Calculated properties

compound & space group & case & measured & theory & remark & computed VBM–CBM gap [eV] \\
\hline
Ba$_2$ZrSnO$_6$ & Fm$\bar{3}$m, cubic & - & BaZr0.5Sn0.5O3 (alloy, Pm-3m): band gap = 4.2 eV (UV-vis diffuse reflectance at room temperature) & RPBE & - & 3.74 \\
hexagonal LaCl3 & P63/m & at 8 GPa & LaCl3 (P63/m) at ambient pressure: band gap = 7.0 eV & PBEsol & - & 3.93 \\
YNi$_2$Al$_3$ & P6/mmm, hexagonal & -4.5% biaxial strain in (11$\bar{2}$0), no Poisson relaxation & - & PBEsol & - & 0.00 \\
Mg2Ge & Fm-3m & on the lattice of Mg2Sn & unstrained Mg2Ge (antifluorite, Fm-3m): band gap = 0.54 eV (298 K, indirect) & LDA & - & 0.17 \\
chalcopyrite copper gallium sulfide & I$\bar{4}$2d, tetragonal & - & band gap = 2.43 eV & HSE06 & - & 2.18 \\
InGa2PSb2 & I-4m2 & - & - & PBEsol & - & 0.00 \\
ordered Al$_{0.75}$In$_{0.25}$N & P$\bar{4}$3m, cubic & constrained to the InGa$_3$N$_4$ lattice & - & PBE0 & - & 3.78 \\
cubic perovskite STO & - & +2% [110] uniaxial strain & unstrained SrTiO3 (perovskite, Pm-3m): band gap = 3.25 eV (ellipsometry) & PW91 & - & 1.69 \\
B$_2$NP & Pmm2, orthorhombic & - & - & optB88-vdW & - & 0.51 \\
GaAlSb2 & P3m1 & - & - & GW (G₀W₀@LDA) & - & 0.69 \\
EuPbTe$_2$ & R$\bar{3}$m, rhombohedral & -0.8% [0001] uniaxial strain & - & PBE & doubtful: the gap is so narrow that the bands may be crossed or inverted & 0.05 \\
LaBiAl$_2$O$_6$ & P4/nbm, tetragonal & - & - & HSEsol & - & 4.08 \\
HgSnN$_2$ & P$\bar{6}$m2, hexagonal & - & - & vdW-DF & - & 0.00 \\
Cd$_2$OFCl & Cmme, orthorhombic & - & - & HSE06@PBE & - & 2.35 \\
AlB$_2$P$_3$ & P$\bar{6}$m2, hexagonal & - & - & HSE06 & - & 0.00 \\
SnGeBi2Te5 & R3m & +3% shear strain between [1-100] and [0001] & - & optB88-vdW & doubtful: the k-points may have missed a band edge, or a crossing of bands & 0.35 \\